Simulation summary

compound, space group, case, theory, V/N [A^3/atom], experimental value
La3CsO5, R3m, -, r²SCAN+rVV10, 18.7, -
Ga2In2TlNa5, I-4, -, r²SCAN, 23.8, -
Fe2Rb2O3F2, R32, -, GGA-PBE, 22.1, -
LiMn6Bi6, P-62m, -, r²SCAN, 23.2, -
LaKTe2, R-3m, -, r²SCAN+rVV10, 38.4, volume 38.36 Å³/atom (diffraction)
AlCoCe, Pnma, -, r²SCAN, 18.3, -
KTi2F6, Fm-3m, -, r²SCAN+U, 15.2, -
TbK3As2, P-3m1, -, r²SCAN+rVV10, 43.1, -
KMoF4, Cmcm, -, r²SCAN+U, 17.0, -
WGaTbO6, P21, no spin, r²SCAN+U, 12.0, -
AlLuTeO6, P312, -, HSE, 11.5, -
AlCoNi2Li4O8, P-1, -, r²SCAN, 8.2, -
ScLi5S4, R3m, -, r²SCAN, 17.1, -
MoScB4, Cmmm, -, r²SCAN, 9.9, -
Li3MgNbO5, P-1, -, r²SCAN+U, 9.3, -
Cs2HgFeC6N6, Fm-3m, -, r²SCAN+rVV10, 19.5, -
PtC2O2Cl2, Cmcm, -, r²SCAN+D4, 23.6, -
2H-CuAlO2, P63/mmc, -, r²SCANh, 9.8, volume 9.99 Å³/atom (diffraction)
Si4H11O2(OH), P1, -, r²SCAN+rVV10, 11.8, -
Ra2NiN2, I4/mmm, -, r²SCAN, 23.2, -
InAgPdZr, F-43m, -, r²SCAN, 18.5, -
Mn3Ge, Pm-3n, -, r²SCAN, 14.0, -
SnAgAc3S7, P63, -, HSE, 25.7, -
Ni2K8Se2Cl7, I4/mmm, -, r²SCAN, 25.1, -